Task: estimate the PBE result for cubic SnNiPdCu [F4̄3m].
Answer: ΔHf -0.2 eV per atom

Q: What does PET-OMAD-S (machine-learned potential) give for InAl4GaN6 [P3m1] (+2% biaxial strain in the (10-10) plane)?
A: The cell volume per atom is 12 Å³ per atom.

Q: What does HSE06@PBE give for chalcopyrite cadmium germanium phosphide?
A: The computed Eg (direct) is 1.555 eV.
Experimentally, CdGeP2 (I-42d) has a band gap of 1.8 eV (chalcopyrite, 298 K).

Q: What does AM05 give for CdMnSSe [R3m] (remark: doubtful: it includes the strain energy of another functional's geometry)?
A: The ΔHf is -0.4 eV per atom.

Q: What does GFN1-xTB (tight binding) give for rock salt indium nitride [Fm3̄m] (under uniaxial strain of -1.6% in the [001] direction)?
A: The min. optical phonon freq. at Γ (imag. as negative) is 245.9 cm-1.

Q: What does RPBE give for SnSiO4 [P21] (+1.8% shear strain between [100] and [010])?
A: The electron effective mass m* is 0.58 m₀.

Task: estimate the PET-OMAD-S (machine-learned potential) result for WO3 [P21/c].
Answer: cell volume per atom 14 Å³ per atom
When WO3 (P4/nmm) is measured, the volume is 13.83 Å³/atom (diffraction).

Q: What does mBJ give for γ-silicon nitride [Fd3̄m] (-0.8% isotropic strain within the (001) plane)?
A: The computed Eg (direct) is 4.769 eV.
Experiment gives unstrained Si3N4 (Fd-3m) a band gap of 4.85 eV (powder, soft X-ray emission and absorption).

Q: What does PBEsol give for half-Heusler NiDySb?
A: The a-axis length is 6.272 Å, the density is 9.234 g/cc and the mean nearest-neighbour (NN) spacing is 2.716 Å.
When it is measured, a = 6.298 Å (MgAgAs type (half-Heusler)).

Task: estimate the rigid-ion Morse (force field) result for LiNbO3-type zinc metastannate.
Answer: cell volume per atom 11 Å³ per atom

Task: estimate the optB86b-vdW result for Ge2Si2C [R3m] (-1% biaxial strain in the (0001) plane).
Answer: DOS near EF (about ±0.2 eV) 0.167 states/eV per atom

Q: What does PBE+D3 give for monoclinic AlLuLa₂O₆ [C2/m] (under uniaxial strain of +1.6% in the [001] direction)?
A: The cell volume per atom is 13 Å³ per atom.

Task: estimate the PET-OMat-S (machine-learned potential) result for Pb2Si3C3Sn2 [R3m].
Answer: cell volume per atom 19 Å³ per atom

Task: estimate the PBE+D3(BJ) result for orthorhombic ZnSn₃O₄ [Pmm2] (+3% isotropic strain within the (001) plane) (remark: doubtful).
Answer: strain perpendicular to the (001) plane -2.177 %

Task: estimate the PBEsol result for monoclinic NiFeW₄B₄ [C2/m].
Answer: minimum first-shell coordination distance d_min of Ni 2.084 Å and longest Ni bond length in the first coordination shell 2.084 Å

Task: estimate the HSE06@PBE result for InGaAlP3 [Cm] (-4.5% uniaxial strain along [010], other dimensions held).
Answer: computed band gap 1.8 eV

Task: estimate the PBEsol result for monoclinic Ga₂InScO₆ [Cm] (remark: doubtful).
Answer: directional harmonic mean hole mass ⟨1/mh*⟩⁻¹ 3.986 m₀

Task: estimate the optB86b-vdW result for trigonal ordered CuGaS₀.₇₅Se₁.₂₅ [P3m1] (remark: doubtful: it includes the strain energy of another functional's geometry).
Answer: ΔHf -0.3 eV per atom

Q: What does LDA give for orthorhombic ZrMg₂GeO₆ [Pmm2]?
A: The electron effective mass m* is 0.40 m₀.

Task: estimate the MACE-MPA-0 (machine-learned potential) result for orthorhombic neodymium oxybromide [Cmme].
Answer: cell volume per atom 21 Å³ per atom
In experiments on NdOBr (P4/nmm), the volume is 20.49 Å³/atom (diffraction).

Q: What does PBE give for orthorhombic InSc₂YN₄ [Pmm2]?
A: The longest In bond length in the first coordination shell is 2.439 Å.

Q: What does r2SCAN+D3(BJ) give for orthorhombic BiAuCl₄ [Cmmm] (remark: doubtful)?
A: The directional harmonic mean hole mass ⟨1/mh*⟩⁻¹ is 1.358 m₀.

Task: estimate the PW91 result for tetragonal ordered Mg₀.₅Cd₀.₂₅Zn₀.₂₅O [P4mm].
Answer: directional harmonic mean hole mass ⟨1/mh*⟩⁻¹ 0.669 m₀, VRH shear modulus G 69.65 GPa, E_VRH 178.7 GPa, stiffness matrix element C11 254.4 GPa and stiffness matrix element C12 75.34 GPa

Task: estimate the MACE-MPA-0 (machine-learned potential) result for trigonal CdSiCSe [P3m1].
Answer: stiffness matrix element C11 46.23 GPa, stiffness matrix element C12 49.45 GPa, stiffness matrix element C13 42.80 GPa, stiffness matrix element C33 134.4 GPa and stiffness matrix element C44 4.63 GPa

Q: What does LAK give for orthorhombic AlB₅N₆ [Amm2] (under 4.5 GPa pressure) (remark: doubtful)?
A: The directional harmonic mean hole mass ⟨1/mh*⟩⁻¹ is 1.141 m₀.

Q: What does PBEsol give for monoclinic hafnia [P2₁/c] (remark: doubtful: it includes the strain energy of another functional's geometry)?
A: The ΔHf is -3.6 eV per atom.
Measurements on it find a formation enthalpy of -1140 kJ/mol (monoclinic, 298 K).

Task: estimate the PBEsol result for a freestanding sheet of iron(II) sulfide.
Answer: DOS near EF (about ±0.2 eV) 0.495 states/eV per atom

Task: estimate the LDA result for zinc blende ZnS [F4̄3m].
Answer: cell volume per atom 19 Å³ per atom
Experiment gives it a volume of 20.51 Å³/atom (diffraction).

Task: estimate the PBEsol result for cubic manganese monosilicide [F4̄3m].
Answer: DOS near EF (about ±0.2 eV) 0.634 states/eV per atom, mean magnitude of the group velocity on the Fermi surface 4.709 10⁵ m/s, electron spin polarization in an energy window around EF -14.28 % and max. atomic spin moment ms 2.712 μ_B
In experiments on MnSi (B20, P213), the ordered moment is 0.4 μB (for Mn, approximate, helical ordered state).

Task: estimate the WC result for hexagonal TaSiC₂ [P6₃mc] (at the lattice parameters of TiSiC₂).
Answer: computed band gap 0.0 eV

Q: What does r2SCAN0 give for monoclinic Al₂In₄P₅Sb [Cm]?
A: The computed band gap is 1.8 eV.

Q: What does PBEsol give for orthorhombic AuInO [Cmme]?
A: The density is 9.211 g/cc, the mean nearest-neighbour (NN) spacing is 2.119 Å, the a-axis length is 6.199 Å and the mean Au-site bond distance (CN = 2) is 2.014 Å.